Calculated properties

MACE-MPA-0 (machine-learned potential) predicts that gamma-TiH (#131) ((001)-plane biaxial strain: -1.2%) has a lowest optical phonon at the zone centre (negative if imaginary) of 173.1 cm⁻¹. DFT-PBEsol predicts that ordered In0.5Ga0.5N (#156) (under uniaxial strain of +1.5% in the [1-100] direction) has a calculated band gap of 0.25 eV. In the lab, In0.5Ga0.5N (alloy, wurtzite, P63mc) shows a band gap of 1.75 eV (film, 295 K, optical absorption). revTPSS gives Zr2CN (#59) (remark: doubtful: the k-mesh, or the interpolation on it, may be too coarse) a density of states within about 0.2 eV of the Fermi level of 0.215 states/eV per atom. DFT-PBEsol predicts that WTaIr2Co4 (#38) (remark: doubtful) has a magnetic moment of 0.06 μB per atom. PET-OMat-S+D3(BJ) (machine-learned potential) gives 15R-ZnS (pressurized to 3 GPa) a volume of 18.8 Å³ per atom. When ZnS (15-layer polytype, R3m) at ambient pressure is measured, the volume is 19.85 Å³/atom (diffraction). PBE+U gives EuPd2As2 (#123) a largest spin moment on one atom of 6.725 μB. MACE-MPA-0 (machine-learned potential) predicts that anti-rutile Ti2N ((001)-plane biaxial strain: -2.4%) has a volume of 11.9 Å³ per atom. Experimentally, unstrained Ti2N (P42/mnm) has a volume of 12.37 Å³/atom (diffraction). DFT-PBEsol gives AlInO3 (#155) (using the ScInO3 cell parameters) an electron effective mass of 0.19 electron masses. BLYP predicts that D022 HfAl3 (#139) has a density of states within about 0.2 eV of the Fermi level of 0.329 states/eV per atom and a mean Fermi velocity of 6.472 10⁵ m/s. DFT-PBE gives ordered Hf0.2Zr0.8O2 (#166) a formation energy of -3.41 eV per atom. PET-OMat-S (machine-learned potential) predicts that Mn6PbGe (#123) (remark: not the ground state) has a bulk modulus of 98 GPa. PBE+D3(BJ) predicts that In2AlAs3 (I-4m2) has a formation energy of -0.25 eV per atom. DFT-PBEsol predicts that Re2AuGa (#123) has a formation energy of 0.49 eV per atom. vdW-DF-cx gives Rh (#194) (remark: without LO-TO splitting) a highest zone-center phonon of 247 cm⁻¹. DFT-PBEsol gives ordered Si0.5Sn0.5 (#119) a lattice constant a of 5.299 Å, a lattice constant c of 2.990 Å, a density of 5.806 g/cm³, a mean distance to the nearest neighbour of 2.753 Å, a shortest distance from Sn to its first shell of neighbours of 2.753 Å and a longest distance from Sn to its first shell of neighbours of 2.990 Å. GFN1-xTB (tight binding) predicts that CuAgCl2 (#115) (remark: doubtful: it relaxed to a cell whose proportions differ from the given one's by over 8%) has a hole mass (harmonic mean over directions) of 3.465 m_e, a shear modulus (Hill average) of 7.86 GPa, a Young's modulus (Hill average) of 22.43 GPa, an elastic constant C11 of 62.99 GPa and an elastic constant C12 of 39.86 GPa. DFT-r2SCAN gives rock-salt TiO a volume of 9.7 Å³ per atom. In the lab, it shows a volume of 9.89 Å³/atom (diffraction). DFT-r2SCAN gives SiGeP2O (#4) ((010)-plane biaxial strain: +1%) a lattice constant a of 6.031 Å, a lattice constant b of 5.934 Å, a lattice constant c of 6.107 Å, a density of 3.038 g/cm³, a mean distance to the nearest neighbour of 1.920 Å and a shortest distance from Ge to its first shell of neighbours of 1.829 Å. revPBE gives PtCoGeSi (Pmc21) (-3% uniaxial strain along [100]) a calculated band gap of 0.00 eV. PBE+D3(BJ) predicts that W3ReS6Se2 (#156) has a magnetic moment of 0.04 μB per atom. DFT-PBEsol predicts that a 2D form of Hf3S5Te (biaxial strain ε_∥ = +6%) (remark: doubtful) has an electron affinity of 4.81 eV. mBJ predicts that HfSnGe2O8 (Cmm2) has a hole mass (harmonic mean over directions) of 2.086 m_e. DFT-PBE predicts that RbAsF6 (#148) (remark: doubtful) has a hole mass (harmonic mean over directions) of 7.274 m_e. rev-vdW-DF2 gives GeTiSSe3 (#156) (pressurized to 3 GPa) a density of states within about 0.2 eV of the Fermi level of 0.291 states/eV per atom. DFT-PBEsol predicts that Zn6S5Te (#156) has a volume of 20.6 Å³ per atom. DFT-HSE06 gives a 2D form of GeSc2Te4 (+1.6% uniaxial strain along the shortest lattice vector) a calculated smallest direct gap of 1.652 eV. DFT-PBEsol gives Ti2IrCu (#123) a formation energy of -0.48 eV per atom. AM05 predicts that LuAuGe (#186) (+1.5% uniaxial deformation along [11-20], cell otherwise fixed) has an energy relative to the unstrained cell of 2.816 meV/atom and a uniaxial stress, positive in tension of 2.875 GPa. vdW-DF-C09 gives MnTe (P63/mmc) (remark: not the ground state) a lowest optical phonon at the zone centre (negative if imaginary) of 130.6 cm⁻¹. WC gives Mg2Co3Cu3C2 (#115) (pressurized to 7.5 GPa) a density of states within about 0.2 eV of the Fermi level of 0.583 states/eV per atom. rev-vdW-DF2 predicts that ordered MoSe0.25Te1.75 (#156) (under uniaxial strain of -1% in the [1-100] direction) has a volume of 24.8 Å³ per atom. DFT-PBEsol predicts that a 2D form of GeSe has an electron affinity of 3.51 eV.